Simulation summary

compound, space group, system, method, remark, result, expt.
Ba2YAu5S6, #12, cell parameters taken from Ba2YAg5S6, r2SCAN meta-GGA, -, theoretical lowest direct bandgap 1.198 eV, -
BaZrN2, P4/nmm, at 12 GPa, DFT (PBEsol), -, theoretical lowest direct bandgap 0.785 eV, "BaZrN2 (P4/nmm) at ambient pressure: smallest direct gap 1.99 eV (298 K, diffuse reflectance)"
CsSrTlCl6, P312, -, evGW@r2SCAN, -, theoretical lowest direct bandgap 6.091 eV, -
Hg3Zn5S5Se3, #156, -, HSE06 hybrid DFT, -, theoretical lowest direct bandgap 0.761 eV; harmonic mean of the directional hole effective masses 0.386 m₀, -
AgCu2SbTe4, #121, biaxially strained by +1.5% in the (110) plane, HSE06 hybrid DFT, doubtful, theoretical lowest direct bandgap 0.240 eV, -
LaTaN2O, #46, -, WC, -, theoretical lowest direct bandgap 1.339 eV, "LaTaN2O (alloy, Imma): band gap 2.0 eV (optical measurement)"
wurtzite BP, #186, uniaxial strain ε = +2% along [11-20], GW (G₀W₀@HSE06), -, theoretical lowest direct bandgap 3.670 eV, "BP (F-43m): smallest direct gap 4.25 eV (film, photo- and electroreflectance)"
InGaAlAs3, P3m1, +3% uniaxial strain along [0001], SCAN0, -, theoretical lowest direct bandgap 1.598 eV, -
ordered Mg0.75Zn0.25O, #215, under 16 GPa pressure, HSE06 hybrid DFT, -, theoretical lowest direct bandgap 4.852 eV, -
RbN3, #140, cell parameters taken from CsN3, HSE06 hybrid DFT, -, theoretical lowest direct bandgap 5.202 eV, -
HfSi3O8, #12, -, HSE06 hybrid DFT, -, theoretical lowest direct bandgap 5.314 eV, -
MgSn3O4, Pmm2, -, HSE06 hybrid DFT, -, theoretical lowest direct bandgap 2.508 eV; harmonic mean of the directional hole effective masses 0.551 m₀, -